Simulation summary

SnGeSi4 (space group P3m1) by MGGAC -> computed minimum direct band gap 0.716 eV
CoPt$_3$O$_6$ (space group Cmmm), at 8 gigapascals by DFT (PBEsol) (remark: not the ground state; without LO-TO splitting) -> ω$_{max}$(Γ) 760 cm-1
ZrSnS$_3$Se (space group P3m1) by rVV10 (remark: without LO-TO splitting) -> ω$_{max}$(Γ) 316 cm-1
Nb$_5$Ta$_2$ (space group R$\bar{3}$m) by DFT (PBEsol) -> lowest ω$_{opt}$(Γ) (< 0 if imaginary) 86.46 cm-1, 300 K lattice-scattering resistivity in the basal plane 19.00 μΩ-cm, phonon-limited resistivity along the c axis at 300 K 19.88 μΩ-cm, total EPC strength λ 1.173, electronic MFP λ$_e$ (T = 300 K) 2.732 nm
Cs2RbAlCl6 (space group Fm-3m) by r2SCAN+D3(BJ) (remark: without LO-TO splitting) -> ω$_{max}$(Γ) 348 cm-1
Sr$_2$YAgS$_4$ (space group P2/m) by DFT (r2SCAN) (remark: without LO-TO splitting) -> ω$_{max}$(Γ) 285 cm-1
La5P4As (space group Immm) by DFT (PBEsol) -> computed band gap 0.00 eV
silver(II) fluoride (space group P2$_1$/c) by DFT (PBEsol) -> volume per atom 15.0 Å3/atom [experiment: AgF2 (Pbca): volume = 13.80 Å³/atom (diffraction)]
TaW2MoP4 (space group Pmm2) by PET-MAD-S 1.6 (machine-learned potential) -> formation energy -0.61 eV atom⁻¹
TiMo$_3$CN$_3$ (space group P3m1) by DFT (PBEsol) (remark: without LO-TO splitting) -> ω$_{max}$(Γ) 697 cm-1
LiNi$_2$P$_2$ (space group I4/mmm) by SG4 -> volume per atom 12.6 Å3/atom [experiment: volume = 13.04 Å³/atom (diffraction)]
Ag2Sb2O7 (space group C2/m) by DFT (r2SCAN) -> density 5.847 g cm⁻³, mean nearest-neighbour (NN) spacing 1.956 angstrom, a 6.663 angstrom, cell length c 5.574 angstrom, β (conventional cell) 92.71 °, ⟨d$_{NN}$⟩ (Sb site, 4-fold coordination) 1.921 angstrom
W$_2$RuN (space group P$\bar{6}$m2) by DFT (r2SCAN) -> average DOS within approximately ±0.2 eV of the Fermi level 0.483 states/eV per atom, mean carrier speed at the Fermi energy 4.120 10⁵ m/s, direction-averaged Drude plasma frequency 4.870 eV, ab-plane unscreened plasma frequency 5.101 eV, ħω_p,c 4.370 eV, bulk resistivity × MFP, directional mean 11.05 10⁻¹⁶ Ω m²
Nb$_4$AlSiC$_2$ (space group P$\bar{6}$m2) by DFT (PBEsol) -> formation energy -0.62 eV atom⁻¹
silicon carbide (space group Cmmm), (001)-plane biaxial strain: -0.8% by rev-vdW-DF2 -> volume per atom 14.4 Å3/atom [experiment: unstrained SiC (R3m): volume = 10.33 Å³/atom (diffraction)]
Ga$_3$AlN$_3$As (space group Pm), (001)-plane biaxial strain: +2.4% by SevenNet-0 (machine-learned potential) (remark: without LO-TO splitting) -> ω$_{max}$(Γ) 491 cm-1